Zn2ZrSiO6 (space group #146) was studied in MACE-MPA-0 (machine-learned potential) (remark: without LO-TO splitting), where its maximum zone-center phonon frequency (no LO-TO splitting) equals 740 cm⁻¹.
As measured, WSi2 (I4/mmm) has a highest zone-centre phonon of 450 cm⁻¹ (film, Raman scattering). Within optB88-vdW, tetragonal tungsten silicide (space group #139) (remark: without LO-TO splitting) is found to have a maximum zone-center phonon frequency (no LO-TO splitting) of 423 cm⁻¹.
Within GGA-PBE, ordered NiIn0.5Al0.5 (space group #123) (remark: without LO-TO splitting) is found to have a maximum zone-center phonon frequency (no LO-TO splitting) of 257 cm⁻¹.
Experiment gives unstrained GaAs (F-43m) a highest zone-centre phonon of 269 cm⁻¹ (far-infrared ellipsometry). Within GGA-PBE, cubic gallium monoarsenide (+2% biaxial strain in the (001) plane) (remark: without LO-TO splitting) is found to have a maximum zone-center phonon frequency (no LO-TO splitting) of 249 cm⁻¹.